At the r2SCAN level, Y2Ta2C3 (yttrium tantalum carbide) [C2/m] shows a reflectance (450 nm) of 37 %, a reflectance (550 nm) of 42 %, a reflectance (633 nm) of 47 % and a reflectance (650 nm) of 47 %.
According to r2SCAN, D023 ZrAl3 [I4/mmm] has a volume of 17 Å³ per atom. Experimentally, it has a volume of 17.34 Å³/atom (diffraction).
According to r2SCAN+rVV10, K2BiCrSe4 (potassium bismuth chromium selenide) [P2/m] has a volume of 27 Å³ per atom.
According to r2SCAN+U+rVV10, MgNiF6 [R-3m] has an electron mass (in the ab plane) of 2.1 m_e and an electron mass (along c) of 1.8 m_e.